{"compound": "Lu₂NbO₈Ta", "space_group": "P2", "system": "neutral tantalum-on-lutetium antisite (site 1 of 2), simulation box of 24 atoms", "method": "LAK", "calculated maximum bandgap in the neighbourhood of the Fermi energy [eV]": 3.422, "calculated E_gap (HOMO-LUMO) [eV]": 0.178}
{"compound": "Ba₂O₆SnZr", "space_group": "P4/mmm", "method": "r²SCAN", "calculated maximum bandgap in the neighbourhood of the Fermi energy [eV]": 4.071, "calculated E_gap (HOMO-LUMO) [eV]": 4.071, "observed": "BaZr0.5Sn0.5O3 (alloy, Pm-3m): band gap = 4.2 eV (UV-vis diffuse reflectance at room temperature)"}